DFT results

| Crystal | Symmetry | Case | Theory | Remark | Maximum zone-center phonon frequency (no LO-TO splitting) [cm^-1] | measured |
|---|---|---|---|---|---|---|
| In2O3 | #12 | - | DFT-r2SCAN | without LO-TO splitting | 643 | In2O3 (cubic bixbyite, Ia-3): highest zone-centre phonon = 628 cm⁻¹ (powder, 300 K, Raman scattering) |
| MgFeGa | #107 | - | DFT-r2SCAN | not the ground state; doubtful; without LO-TO splitting | 271 | - |
| SrAl2S4 | I422 | on the lattice of BaAl2S4 | PBEsol+SOC | without LO-TO splitting | 498 | - |
| Rb2NaCaF6 | #225 | - | DFT-HSE06 | without LO-TO splitting | 394 | - |
| MgAlNS | #123 | - | DFT (LDA) | without LO-TO splitting | 529 | - |
| Er2CuAu | #225 | - | DFT-HSE06 | without LO-TO splitting | 122 | - |
| Cs2Na2Mg4SbAs3 | #107 | (001) in-plane biaxial strain of -3.6%, no out-of-plane cell relaxation | DFT-PBEsol | without LO-TO splitting | 355 | - |
| NiCoGa2 | #123 | - | DFT-PBEsol | without LO-TO splitting | 243 | - |
| CaScZn4 | #47 | ε_biax = +2% in the (001) plane | DFT-PBEsol | without LO-TO splitting | 221 | - |
| SiO2 | I41/amd | on the lattice of GeO2 | PET-OMat-S (machine-learned potential) | without LO-TO splitting | 717 | unstrained SiO2 (P42/mnm): highest zone-centre phonon = 966.2 cm⁻¹ (Raman) |
| CaRuO4 | #88 | ε_biax = +1% in the (001) plane | DFT-r2SCAN | without LO-TO splitting | 830 | - |
| NaCu3SSe | #156 | - | DFT-PBEsol | without LO-TO splitting | 416 | - |
| Ge3Si5 | R3m | +1.6% uniaxial strain along [0001] | DFT-r2SCAN | without LO-TO splitting | 492 | - |
| In2Al3As5 | #119 | at 1 GPa | DFT-HSE06 | without LO-TO splitting | 383 | - |
| Ge2Si3C3 | #156 | +1.5% [11-20]/[1-100] shear strain | DFT-HSE06 | without LO-TO splitting | 829 | - |
| Ni3Zn2Al | Cmmm | - | DFT-r2SCAN | without LO-TO splitting | 334 | - |
| SrScZn4 | #47 | in the unit cell of CaScZn4 | DFT-HSE06 | without LO-TO splitting | 233 | - |
| Cd2C3 | #12 | in the unit cell of Mg2C3 | DFT-PBEsol | without LO-TO splitting | 1721 | - |
| Ge5Si2C | #35 | at 8 GPa | PET-OMat-S (machine-learned potential) | without LO-TO splitting | 641 | - |
| In2Al4P3As3 | #156 | ε_biax = -2% in the (0001) plane | DFT-PBEsol | without LO-TO splitting | 456 | - |
| SnPt2S4Se2 | #156 | - | HSE06+D3(BJ) | without LO-TO splitting | 357 | - |
| Al2Se5 | #12 | -1% uniaxial strain parallel to [010] | SevenNet-0+D3(BJ) (machine-learned potential) | without LO-TO splitting | 402 | - |
| Ti2MoAu | #225 | - | DFT-HSE06 | without LO-TO splitting | 241 | - |
| LuIn2GaN4 | #156 | - | DFT-r2SCAN | without LO-TO splitting | 665 | - |
| Nb4GaGeC2 | P-6m2 | - | DFT-PBEsol | without LO-TO splitting | 643 | - |
| ZnPd2In | Fm-3m | - | HISS | without LO-TO splitting | 172 | - |
| NiCu2Pt | #123 | - | DFT-r2SCAN | without LO-TO splitting | 250 | - |
| Ag2Ni3Zn | #123 | - | DFT-HSE06 | doubtful: it relaxed to a cell whose proportions differ from the given one's by over 8%; without LO-TO splitting | 234 | - |
| MgCd3Zn2O6 | #156 | - | DFT-r2SCAN | without LO-TO splitting | 617 | - |
| KSeO2F | #11 | -0.8% uniaxial strain parallel to [100] | MACE-MPA-0 (machine-learned potential) | without LO-TO splitting | 844 | - |
| VPt | #123 | +2% uniaxial strain parallel to [001] | DFT-PBEsol | without LO-TO splitting | 217 | - |
| K3SbTe3 | #160 | - | MACE-MPA-0 (machine-learned potential) | without LO-TO splitting | 155 | - |